| compound | symmetry | system | theory | volume [Å³ per atom] | experimental value |
|---|---|---|---|---|---|
| NaCl-type tin monoselenide | - | at 2 GPa | TPSS | 26.4 | SnSe (Fm-3m) at ambient pressure: volume 27.27 Å³/atom (diffraction) |
| TaHf2ZrSi4 | Pmmm | - | DFT (PBEsol) | 16.7 | - |
| ZnSnPbS3 | I4mm | - | DFT (PBEsol) | 22.6 | - |
| In4AuAgYb2 | Amm2 | +3% uniaxial strain parallel to [010] | MACE-MPA-0 (machine-learned potential) | 24.5 | - |
| Co2AlPb2 | P-3m1 | - | r2SCAN meta-GGA | 19.6 | - |
| NS2 | P42nm | at 4 GPa | r2SCAN+D3(BJ) | 16.5 | - |
| TiHf2Zr3Ge2P | Amm2 | Amm2 atomic arrangement with 33% mixed pairs | r2SCAN meta-GGA | 18.6 | - |
| BaSeP2O8 | C2/m | (001) in-plane biaxial strain of -3% | r2SCAN meta-GGA | 13.3 | - |
| Sc4ZnMgSe8 | F-43m | (001) in-plane biaxial strain of +1% | MACE-MPA-0 (machine-learned potential) | 25.1 | - |
| ReHfSe3Te | P3m1 | - | vdW-DF2 | 27.7 | - |
| ZnHg2SSe2 | P3m1 | - | DFT (PBEsol) | 20.6 | - |
| PdNiCuIn | Pmmm | - | HSE06 hybrid DFT | 14.3 | - |
| CoCuLuP2 | I-4m2 | - | r2SCAN meta-GGA | 13.7 | - |
| AgInO | Cmme | at 2.5 GPa | DFT (PBEsol) | 17.0 | - |
| Ni8Al2P | Immm | +2.4% uniaxial strain along [100] | r2SCAN meta-GGA | 11.3 | - |
| C2CdN2Se2 | C2/m | at 0.5 GPa | r2SCAN+D3(BJ) | 19.4 | - |
| Ra2LaOsO6 | Fm-3m | +3% biaxial strain in the (001) plane | MS1 | 17.1 | - |
| XeF2 | I4/mmm | - | r2SCAN+D3(BJ) | 20.9 | - |
| BiCrSe2 | R-3m | - | DFT (PBEsol) | 23.7 | - |
| diniobium carbide | P-3m1 | (10-10) in-plane biaxial strain of +2.25% | DFT (PBEsol) | 14.1 | - |
| PbSn2Be2Te5 | I4mm | - | r2SCAN meta-GGA | 28.7 | - |
| Co6CrY | P4/mmm | - | PET-OMat-S (machine-learned potential) | 12.4 | - |
| Co5Ru | P-62m | - | r2SCAN meta-GGA | 11.4 | - |
| InPO4 | P6222 | - | MACE-MPA-0 (machine-learned potential) | 18.7 | InPO4 (Cmcm): volume 11.75 Å³/atom (diffraction) |